Computed values

InTl2KF4 in Pm by r²SCAN (remark: doubtful: the cell and its end members may not have kept one structure) → energy of mixing from KTl3F4 and KIn3F4 in the Pm structure -8.570 meV/atom
RaCd2Bi2 in P-3m1 by PET-MAD-S 1.6 (machine-learned potential) → elastic constant C44 9.06 GPa, Poisson's ratio (Hill average) 0.333
MoMgBa2O6 in Fm-3m by WC → volume 13.1 Å³ per atom
Rh2MgSi in P4/mmm by rSCAN → energy of formation -0.75 eV per atom
CsRbLiRhBr6 in P3m1, +1.5% biaxial strain in the (11-20) plane by HSE → calculated smallest direct gap 2.908 eV
γ-InSe in R3m, -2% biaxial strain in the (0001) plane by rev-vdW-DF2 → lowest optical phonon at the zone centre (negative if imaginary) 38.45 cm⁻¹, mean lattice thermal conductivity at 300 K 6.706 W/(m K), lattice thermal conductivity across the c axis at 300 K 9.345 W/(m K), lattice thermal conductivity along the c axis at 300 K 1.429 W/(m K), mean lattice thermal conductivity at 300 K with a single isotope of each element 6.832 W/(m K) [expt.: unstrained InSe (γ, R3m): thermal conductivity 0.76 W/(m K) (along c), thermal conductivity 8.5 W/(m K) (in the basal plane)]
rutile SnO2, -2.4% biaxial strain in the (100) plane by r2SCAN-L → volume 12.0 Å³ per atom [expt.: unstrained SnO2 (P42/mnm): volume 11.97 Å³/atom (diffraction)]
AgAuCa2 in P4/mmm by GGA-PBEsol → density of states within about 0.2 eV of the Fermi level 0.684 states/eV per atom, mean Fermi velocity 6.274 10⁵ m/s, shear modulus (Hill average) 21.28 GPa, Young's modulus (Hill average) 55.92 GPa, elastic constant C11 81.14 GPa, elastic constant C12 29.18 GPa
Al4Pt2Ru in R-3m, +2% uniaxial strain along [0001], other dimensions held by r2SCAN+SOC → density of states within about 0.2 eV of the Fermi level 0.255 states/eV per atom
Ir5Mo in Cmmm, at 8 GPa by HSE12s → volume 13.8 Å³ per atom
Sn3GeO8 in P-4m2, -2% biaxial strain in the (110) plane by r²SCAN (remark: without LO-TO splitting) → top optical phonon 802 cm⁻¹
SrAuCuSi2 in F222 by HSE12s → calculated band gap 0.00 eV
Ca2Fe2OS2F2 in I4/mmm by r²SCAN → energy of formation -2.33 eV per atom
Pt2PdSn in P4/mmm by optB88-vdW → density of states within about 0.4 eV of the Fermi level 0.350 states/eV per atom
CuCa2SrBa in P4/mmm by r²SCAN → density of states within about 0.2 eV of the Fermi level 0.960 states/eV per atom, Drude plasma energy (mean over directions) 2.656 eV, Drude plasma energy (in the basal plane) 2.674 eV, Drude plasma energy (along c) 2.619 eV, resistivity times mean free path, ρλ (mean over directions) 28.60 10⁻¹⁶ Ω m², resistivity times mean free path, ρλ (in the basal plane) 29.13 10⁻¹⁶ Ω m²
Ni2MnMgC in P4/mmm by DFT-LDA (remark: not the ground state) → calculated band gap 0.00 eV
Al5P3Sb2 in R3m, -1.5% biaxial strain in the (10-10) plane by r²SCAN → lattice constant a 4.080 Å, lattice constant c 49.30 Å, density 3.347 g/cm³, mean distance to the nearest neighbour 2.423 Å, shortest distance from P to its first shell of neighbours 2.350 Å, longest distance from P to its first shell of neighbours 2.454 Å
AgCu2PS4 in I-42m by HSE → volume 18.8 Å³ per atom
Al6PAs5 in P3m1 by PET-MAD-S 1.6+D3(BJ) (machine-learned potential) → lowest optical phonon at the zone centre (negative if imaginary) 46.24 cm⁻¹, mean lattice thermal conductivity at 300 K 61.31 W/(m K), lattice thermal conductivity across the c axis at 300 K 71.09 W/(m K), lattice thermal conductivity along the c axis at 300 K 41.76 W/(m K), mean lattice thermal conductivity at 300 K with a single isotope of each element 61.31 W/(m K)
GaIn3SbAs3 in Amm2, +3.6% biaxial strain in the (100) plane, other dimensions held by r²SCAN → calculated band gap 0.00 eV
NiVAs in P-62m by MACE-MPA-0 (machine-learned potential) → elastic constant C44 86.60 GPa, Poisson's ratio (Hill average) 0.299, longitudinal speed of sound in a polycrystal 5.877 km/s, transverse speed of sound in a polycrystal 3.146 km/s, elastic Debye temperature 444.1 K
alpha-As2Se3, -3% uniaxial strain along [001] by r2SCAN+D3(BJ) → lowest optical phonon at the zone centre (negative if imaginary) 15.81 cm⁻¹
GaBNSb in P3m1, +3.6% biaxial strain in the (0001) plane, other dimensions held by GGA-PBEsol → density of states within about 0.2 eV of the Fermi level 0.152 states/eV per atom, mean Fermi velocity 3.850 10⁵ m/s, Drude plasma energy (mean over directions) 2.679 eV, Drude plasma energy (in the basal plane) 3.015 eV, Drude plasma energy (along c) 1.833 eV, resistivity times mean free path, ρλ (mean over directions) 38.26 10⁻¹⁶ Ω m²
ZnCd2Mg3Se6 in P-4m2 by r²SCAN (remark: without LO-TO splitting) → top optical phonon 329 cm⁻¹
GaIrV in P-62m by GGA-PBEsol → energy of formation -0.49 eV per atom
PtBa2H4 in I4/mmm by BEEF-vdW → shear modulus (Hill average) 11.49 GPa, Young's modulus (Hill average) 30.72 GPa, elastic constant C11 66.57 GPa, elastic constant C12 13.28 GPa, elastic constant C13 16.88 GPa
NiPdSb in F-43m by MS2 → energy of formation -0.26 eV per atom
AlInBAs3 in Cm by r²SCAN (remark: without LO-TO splitting) → top optical phonon 598 cm⁻¹
W8TiTa in P-1 by EAM (force field) → transverse speed of sound in a polycrystal 2.737 km/s, elastic Debye temperature 359.0 K
Li4S3OH4 in Pm by HSE → volume 13.5 Å³ per atom
AgK2Rb3Sb2 in R-3m by GGA-PBEsol → volume 38.1 Å³ per atom
CuAu-ordered AlGaN2 by GW (G₀W₀@PBE) → calculated smallest direct gap 4.310 eV